Calculated properties

tetragonal MgGa2SiN4 (I-42m) by DFT-r2SCAN => mean atomic volume 11.0 Å3/atom
tetragonal magnesium manganite (I4_1/amd) by DFT-r2SCAN => mean atomic volume 10.8 Å3/atom; vs measured: volume 10.88 Å³/atom (diffraction)
monoclinic ordered MgSiAs0.5P1.5 (C2) by DFT-r2SCAN => mean atomic volume 21.4 Å3/atom
monoclinic ZnCo2O3(O2) (C2/m) by DFT-r2SCAN => mean atomic volume 10.0 Å3/atom
tetragonal ordered Hf0.5Zr0.5Ni2B2 (P4/mmm), spin polarization neglected by DFT-r2SCAN => mean atomic volume 10.2 Å3/atom
trigonal LiAsTeO6 (P312) by DFT-r2SCAN => mean atomic volume 11.2 Å3/atom
orthorhombic ordered Ga0.5Al0.5N (Pmc2_1) by DFT-r2SCAN => mean atomic volume 10.9 Å3/atom
tetragonal Mn3Al (I4/mmm) by DFT-r2SCAN => mean atomic volume 13.4 Å3/atom
tetragonal Sr5Mn5O13 (P4/m) by DFT-HSE06 => mean atomic volume 12.2 Å3/atom; vs measured: volume 12.29 Å³/atom (293 K, diffraction)
orthorhombic CaPb3Se4 (Cmmm) by r2SCAN+rVV10 => mean atomic volume 28.3 Å3/atom
AgZn3GaS5 (C2221) by r2SCAN+rVV10 => mean atomic volume 20.1 Å3/atom
tetragonal Pt9In2Bi (P4/mmm) by DFT-r2SCAN => mean atomic volume 16.6 Å3/atom
tetragonal MnIn3 (P4_2/mnm) by DFT-r2SCAN => mean atomic volume 23.4 Å3/atom
rhombohedral YSb3Te6 (R3m) by DFT-r2SCAN => mean atomic volume 34.3 Å3/atom
SrPbTi2O6 (Amm2) by r2SCAN+U => mean atomic volume 12.4 Å3/atom
orthorhombic Hf2ZnC (Cmcm) by DFT-r2SCAN => mean atomic volume 15.6 Å3/atom